DFT results

With RS-DDH, we obtain for a neutral Nb antisite on the Hf site (Nb_{Hf}) in AlHfNbO6 (P42nm, No. 102) (36 atoms per supercell) a computed widest gap near the Fermi level of 2.130 eV, a computed gap between filled and empty levels of 2.053 eV, a net spin moment of the cell of 1 μB and a largest spin moment on one atom of 0.326 μB.
With HSE06, we obtain for a neutral As antisite on the Al site (As_{Al}) (site 1 of 3) in Ga4Al3P4As3 (Imm2, No. 44) (28 atoms per supercell) a computed widest gap near the Fermi level of 0.211 eV and a computed gap between filled and empty levels of 0.000 eV.
Calculations on HfGeO4 (I41/a) with DSH yield a computed widest gap near the Fermi level of 7.560 eV and a computed gap between filled and empty levels of 7.560 eV.
Calculations on a Pd substitutional on Zn (Pd_{Zn}) in chalcopyrite ZnGeAs2 (12.5% Pd doping) with HSE06 yield a computed widest gap near the Fermi level of 0.420 eV and a computed gap between filled and empty levels of 0.000 eV. When undoped ZnGeAs2 (chalcopyrite, I-42d) is measured, the band gap is 1.16 eV.
Calculations on an In substitutional on Ge (In_{Ge}) in post-perovskite MgGeO3 (25% In doping) with WC yield a computed widest gap near the Fermi level of 2.126 eV and a computed gap between filled and empty levels of 0.000 eV. Experimentally, undoped MgGeO3 (Pbca) has an optical gap of 5.68 eV (polycrystal, 295 K, diffuse reflectance).
With SCAN+rVV10, we obtain for ZnN2F2 (C2/m) a computed widest gap near the Fermi level of 5.362 eV and a computed gap between filled and empty levels of 5.362 eV.
With r²SCAN50, we obtain for a Cd substitutional on Zn (Cd_{Zn}) in ZnInPS (R3m, No. 160) (sublattice concentration 1/7) a computed widest gap near the Fermi level of 3.965 eV and a computed gap between filled and empty levels of 3.965 eV.
With PBEsol+U, we obtain for a Cl substitutional on O (Cl_{O}) in spinel GeCu2O4 (I41/amd, No. 141) (sublattice concentration 1/16) (remark: doubtful: the moment doesn't fit the electron count, so bands are partly filled on this k-mesh) a computed widest gap near the Fermi level of 0.927 eV and a computed gap between filled and empty levels of 0.000 eV.
Calculations on a Ni substitutional on Pb (Ni_{Pb}) in rock-salt PbTe (Fm-3m, No. 225) (sublattice concentration 1/16) with HSE06 yield a computed widest gap near the Fermi level of 1.347 eV, a computed gap between filled and empty levels of 1.347 eV, a net spin moment of the cell of 2 μB and a largest spin moment on one atom of 1.515 μB. As measured, undoped PbTe (Fm-3m) has a band gap of 0.3 eV (approximate).
With HSE06+D3(BJ), we obtain for a neutral vacant Te site (Va_{Te}) in Hf4S2Se5Te (Pm, No. 6) (48 atoms per supercell) (remark: doubtful: the moment doesn't fit the electron count, so bands are partly filled on this k-mesh) a computed widest gap near the Fermi level of 0.961 eV, a computed gap between filled and empty levels of 0.000 eV, a net spin moment of the cell of 0.506 μB and a largest spin moment on one atom of 0.145 μB.
With HSE06+D3(BJ), we obtain for a Ti substitutional on Y (Ti_{Y}) (9-fold site) in Y2I3 (C2/m, No. 12) (sublattice concentration 1/12) a computed widest gap near the Fermi level of 0.884 eV, a computed gap between filled and empty levels of 0.884 eV, a net spin moment of the cell of 1 μB and a largest spin moment on one atom of 1.678 μB.
Calculations on chalcostibite CuSbS2 with LDA yield a computed widest gap near the Fermi level of 0.616 eV and a computed gap between filled and empty levels of 0.616 eV. Experimentally, it has a band gap of 1.4 eV (powder, diffuse reflectance).